Simulation summary

formula  space group  case  method  remark  result  observed
gadolinium bismuth oxide (Gd2BiO2)  I4/mmm, tetragonal  under biaxial strain of +2% in the (001) plane  HSE12s  -  density of states within about 0.2 eV of the Fermi level 0.114 states/eV per atom; spin polarisation near the Fermi level -1.98 %; largest spin moment on one atom 6.961 μB; energy relative to the unstrained cell 9.329 meV/atom; mean in-plane stress, positive in tension 3.431 GPa  -
uranium cobalt silicide (UCo5Si3)  P4/mmm, tetragonal  -  DFT-PBEsol  doubtful  density of states within about 0.2 eV of the Fermi level 1.616 states/eV per atom; largest spin moment on one atom 1.387 μB  -
V2Ir intermetallic  Fd-3m, cubic  at the lattice parameters of Cr2Ir  DFT-r2SCAN  -  density of states within about 0.2 eV of the Fermi level 0.426 states/eV per atom  -
TiMo3 intermetallic  R-3m, rhombohedral  under biaxial strain of +1.5% in the (11-20) plane  optB88-vdW  -  density of states within about 0.2 eV of the Fermi level 0.801 states/eV per atom; mean Fermi velocity 5.431 10⁵ m/s  -
IrPt5 intermetallic  C2/m, monoclinic  16 GPa  MS1  -  density of states within about 0.2 eV of the Fermi level 1.353 states/eV per atom  -
calcium lanthanum telluride (Ca3LaTe4)  Cmmm, orthorhombic  at the lattice parameters of Ca3LaSe4  vdW-DF2  -  density of states within about 0.2 eV of the Fermi level 0.239 states/eV per atom  -
UPt2Sn  P63/mmc  +0.8% biaxial strain in the (0001) plane  DFT (LDA)  -  density of states within about 0.2 eV of the Fermi level 1.560 states/eV per atom; spin polarisation near the Fermi level 36.73 %; largest spin moment on one atom 0.918 μB; energy relative to the unstrained cell 1.199 meV/atom; mean in-plane stress, positive in tension 1.208 GPa  -
Sn2TiTe2Se4  C2/m  -3% biaxial strain in the (001) plane, other dimensions held  DFT-HSE06  -  density of states within about 0.2 eV of the Fermi level 0.143 states/eV per atom  -
HfTe3 (hafnium tritelluride)  P4/nmm, tetragonal  -  DFT-PBEsol  doubtful  density of states within about 0.2 eV of the Fermi level 0.642 states/eV per atom  -
MgAu2Al intermetallic  Fm-3m, cubic  -  LDA (VWN)+SOC  -  density of states within about 0.2 eV of the Fermi level 0.265 states/eV per atom  -
L12 NbRu3  Pm-3m  -1.2% uniaxial strain along [110]  DFT-PBEsol  -  density of states within about 0.2 eV of the Fermi level 1.103 states/eV per atom; mean Fermi velocity 4.824 10⁵ m/s; uniaxial stress, positive in tension -4.448 GPa  -
Nb2Ti3Cu4 intermetallic  P-3m1, trigonal  at the lattice parameters of Nb2Ti3Mo4  DFT-PBEsol  -  density of states within about 0.2 eV of the Fermi level 1.514 states/eV per atom; elastic constant C11 139.6 GPa; elastic constant C12 97.38 GPa; elastic constant C13 79.08 GPa; elastic constant C33 162.5 GPa; elastic constant C44 18.00 GPa  -
LuGa2Al2 intermetallic  I4/mmm, tetragonal  under biaxial strain of +2% in the (001) plane, other dimensions fixed  DFT-r2SCAN  -  density of states within about 0.2 eV of the Fermi level 0.412 states/eV per atom; energy relative to the unstrained cell 7.930 meV/atom; mean in-plane stress, positive in tension 3.412 GPa  -
L12 Fe3Ga  -  ε = +2% along [110], all other strain components zero  DFT-r2SCAN  -  density of states within about 0.2 eV of the Fermi level 0.426 states/eV per atom; mean Fermi velocity 3.558 10⁵ m/s; spin polarisation near the Fermi level -36.59 %; largest spin moment on one atom 2.612 μB; energy relative to the unstrained cell 4.420 meV/atom; uniaxial stress, positive in tension 5.457 GPa  unstrained Fe3Ga (Fm-3m): ordered moment = 2.5 μB (for Fe)
niobium selenide (Nb3Se2)  I4/mmm, tetragonal  under biaxial strain of +3% in the (001) plane, other dimensions fixed  DFT (LDA)  -  density of states within about 0.2 eV of the Fermi level 0.491 states/eV per atom  -
Nb2GeSe2  R-3m, rhombohedral  -2.4% strain applied along the [1-100] axis  rev-vdW-DF2  -  density of states within about 0.2 eV of the Fermi level 0.604 states/eV per atom; energy relative to the unstrained cell 3.530 meV/atom; uniaxial stress, positive in tension -2.230 GPa  -